DFT results

| Formula | Space group | System | Theory | Remark | Heat of formation [eV atom⁻¹] | measured |
|---|---|---|---|---|---|---|
| Ba$_{4}$BiSb | No. 123 | superlattice with a 2 + 2 repeat | DFT (r2SCAN) | - | -1.04 | - |
| Y$_{2}$PtAuZn$_{2}$ | No. 99 | superlattice with a 2 + 2 repeat | PET-OMAD-S (machine-learned potential) | - | -0.66 | - |
| LaLuGeI$_{2}$ | - | two-dimensional crystal | PBE+D3(BJ) | - | -1.34 | - |
| MgSnO3 | Cm | - | DFT (LDA) | doubtful: it includes the strain energy of another functional's geometry | -2.15 | - |
| MoVS$_{4}$ | No. 187 | - | DFT (r2SCAN) | doubtful: it includes the strain energy of another functional's geometry | -1.03 | - |
| Zr$_{2}$CSe MAX phase | - | - | DFT-PBEsol | - | -1.34 | - |
| delta-NbNi$_{3}$ | - | - | PET-OMat-S (machine-learned potential) | - | -0.29 | formation enthalpy -130 kJ/mol (give or take 0.049, by calorimetry) |
| niobium phosphide | No. 109 | - | MACE-MPA-0 (machine-learned potential) | - | -0.98 | - |
| HfSn$_{3}$Se$_{8}$ | No. 8 | - | PBE+D3(BJ) | - | -0.58 | - |
| InMnO$_{3}$ | No. 194 | - | DFT-PBEsol | not the ground state | -1.62 | - |
| Mn3Fe3SnGe | P-6m2 | 1 + 1 superlattice | DFT-PBEsol | - | 0.01 | - |
| BaLaAl2Si2 | P6mm | 1 + 1 superlattice | DFT-PBEsol | - | -0.41 | - |
| FeNiB$_{2}$ | No. 26 | - | SevenNet-0 (machine-learned potential) | - | -0.32 | - |
| ordered Ta$_{0.5}$Nb$_{0.5}$O$_{2}$F | No. 51 | superlattice with a 2 + 2 repeat | DFT-PBEsol | - | -2.86 | - |
| LiCuTa2O6 | R-3 | 2 + 2 superlattice | DFT-PBEsol | - | -2.40 | - |
| rutile titania | - | - | DFT-PBEsol | - | -3.14 | formation enthalpy -944 kJ/mol (rutile, 298 K) |